DFT (PBEsol) run on trigonal CaZrWO6 (space group P312, no. 149) finished: ε_s = 20.8
DFT (PBEsol) run on monoclinic CsUO3Br (space group P21/m, no. 11), +2% uniaxial strain along [010] finished: ε_s = 11.0
r2SCAN meta-GGA run on tetragonal Na4UO5 (space group I4/m, no. 87) finished: ε_s = 10.7
r2SCAN meta-GGA run on orthorhombic TiSiO4 (space group Cmmm, no. 65), on the lattice of GeSiO4 finished: ε_s = 32.4 [measured: Ti0.5Si0.5O2 (alloy): static permittivity = 23 (sol-gel film calcined at 600 C, 0.5 kHz to 13 MHz, approximate)]
DFT (PBEsol) run on tetragonal CsNa2PO4 (space group I-42m, no. 121) finished: ε_s = 6.8
DFT (PBEsol) run on tetragonal HfZrO4 (space group I41/a, no. 88), +1% biaxial strain in the (001) plane finished: ε_s = 83.5 [measured: Hf0.5Zr0.5O2 (alloy, Pca21): static permittivity = 33.66 (at 100 kHz, 12 nm ALD ferroelectric film between TiN electrodes, annealed at 500 °C, from butterfly-shaped voltage sweep, capacitance-voltage)]
DFT (PBEsol) run on tetragonal Zn2SiO4 (space group I-42d, no. 122), -1% uniaxial strain along [001] finished: ε_s = 9.4 [measured: unstrained Zn2SiO4 (R-3): static permittivity = 6.6 (polycrystal, millimetre-wave dielectric measurement)]
r2SCAN meta-GGA run on rhombohedral BaB2O4 (space group R3c, no. 161), +1% uniaxial strain along [0001] finished: ε_s = 7.7 [measured: unstrained BaB2O4 (β, R3c): static permittivity = 8.1 (single crystal, along c, unclamped)]
DFT (PBEsol) run on trigonal InYAl2N4 (space group P3m1, no. 156), -1.5% biaxial strain in the (0001) plane (remark: doubtful) finished: ε_s = 11.6
r²SCAN+D3(BJ)-ATM run on monoclinic Ca2Ti2SnO8 (space group C2/m, no. 12) finished: ε_s = 25.5
DFT (PBEsol) run on monoclinic RbUO3Cl (space group P21/m, no. 11), +2% uniaxial strain along [100] finished: ε_s = 11.0
DFT (PBEsol) run on monoclinic LuBiO4 (space group P21/c, no. 14) (remark: doubtful) finished: ε_s = 26.6